Simulation summary

Task: estimate the r2SCAN+D4 result for h-gallium telluride.
Answer: volume 30.7 Å^3/atom
When GaTe (C2/m) is measured, the volume is 29.94 Å³/atom (diffraction).

Task: estimate the r2SCAN result for Be2PtSe3 [P-3m1].
Answer: volume 18.8 Å^3/atom

Q: What does r2SCAN give for NaBa2(HF2)F4 [C2/m]?
A: The volume is 16.3 Å^3/atom.

Q: What does r2SCAN+rVV10 give for NaRaF3 [I4/mcm]?
A: The volume is 15.6 Å^3/atom.

Task: estimate the r2SCAN+rVV10 result for Cd3Sb2Se6 [I-43m].
Answer: volume 31.8 Å^3/atom

Q: What does r2SCAN give for orthorhombic BeSiN2 [Pna21]?
A: The volume is 8.3 Å^3/atom.
In the lab, BeSiN2 (Pna21) shows a volume of 8.36 Å³/atom (diffraction).

Task: estimate the PBE result for K2SbAs2 [C2/m].
Answer: volume 37.1 Å^3/atom

Q: What does r2SCAN give for Ba3Ti2O7 [Fmm2]?
A: The volume is 14.4 Å^3/atom.

Q: What does r2SCAN give for ZrRhSb [Pnma]?
A: The volume is 19.1 Å^3/atom.

Q: What does r2SCAN+rVV10 give for InTe (indium monotelluride) [P3m1]?
A: The volume is 34.7 Å^3/atom.
In the lab, InTe (Fm-3m) shows a volume of 29.22 Å³/atom (diffraction).

Task: estimate the r2SCAN result for K2NbO3(OH) [Cm].
Answer: volume 13.5 Å^3/atom

Task: estimate the r2SCAN result for Ra4Hg [I4/m].
Answer: volume 58.1 Å^3/atom

Task: estimate the r2SCAN+rVV10 result for AgCuI2 [I-42d].
Answer: volume 30.4 Å^3/atom

Q: What does r2SCAN+rVV10 give for Li2CaBi2 [I4/mmm]?
A: The volume is 25.7 Å^3/atom.

Task: estimate the r2SCAN result for Hg2SnSe4 [I-42m].
Answer: volume 30.0 Å^3/atom
In the lab, Hg2SnSe4 (I-4) shows a volume of 27.55 Å³/atom (diffraction).

Q: What does r2SCAN give for Mg9Sc2O9N2 [I4/mmm]?
A: The volume is 9.8 Å^3/atom.

Task: estimate the r2SCAN result for InZrS2 [P-3m1].
Answer: volume 23.3 Å^3/atom

Q: What does r2SCAN+rVV10 give for BiAlCl6 [R-3]?
A: The volume is 23.9 Å^3/atom.
Measurements on BiAlCl6 (P21/c) find a volume of 29.79 Å³/atom (diffraction).

Task: estimate the r2SCAN+rVV10 result for Hf3AlN [Cmcm].
Answer: volume 16.5 Å^3/atom

Task: estimate the r2SCAN result for Ti2SiAs3 [P-4m2].
Answer: volume 16.1 Å^3/atom

Q: What does r2SCAN give for SrPdSi3 [I4mm]?
A: The volume is 18.6 Å^3/atom.

Q: What does r2SCAN give for Rb2HfF6 (rubidium hexafluorohafnate) [P-3m1]?
A: The volume is 17.1 Å^3/atom.
Experiment gives it a volume of 17.43 Å³/atom (diffraction).

Q: What does HSE06 give for Ca3YSbTe3 [Pm-3m]?
A: The volume is 31.5 Å^3/atom.

Task: estimate the r2SCAN+rVV10 result for Na2Tl2SiSe4 [P21].
Answer: volume 27.4 Å^3/atom